Simulation summary

In experiments on MgSe (F-43m), the band gap is 4.0 eV (zincblende).
Task: estimate the HSE06@PBE result for zinc-blende magnesium selenide.
Answer: computed smallest direct gap 3.421 eV

Task: estimate the DFT-r2SCAN result for Sc$_{3}$Al$_{2}$InN$_{6}$ (space group C2/m) ((001) biaxial strain, ε$_{∥}$ = +3%, ε$_{⊥}$ = 0).
Answer: computed smallest direct gap 1.259 eV

Q: What does r2SCANh give for HfZrO4 (space group Pban)?
A: The computed smallest direct gap is 5.779 eV.

Q: What does DFT-PBE give for Ga6AlN7 (space group C2/m) (+1% biaxial strain in the (100) plane)?
A: The computed smallest direct gap is 0.906 eV.

Experiment gives AlN (F-43m) a smallest direct gap of 5.93 eV (film, spectroscopic ellipsometry).
Q: What does DFT-HSE06 give for B1 aluminum nitride?
A: The computed smallest direct gap is 7.332 eV.

Q: What does DFT-PBEsol give for KAlHf$_{2}$O$_{6}$ (space group P4/mmm) (remark: doubtful: the gap is so narrow that the bands may be crossed or inverted)?
A: The computed smallest direct gap is 0.525 eV.

Q: What does DFT-HSE06 give for LaIn$_{2}$N$_{3}$ (space group P$\bar{3}$m1) (at the lattice parameters of LaSc$_{2}$N$_{3}$)?
A: The computed smallest direct gap is 1.451 eV.

Q: What does PBE0@PBE give for InGa$_{3}$Se$_{3}$S (space group P3m1) ((0001) biaxial strain, ε$_{∥}$ = +2.25%, ε$_{⊥}$ = 0)?
A: The computed smallest direct gap is 1.567 eV.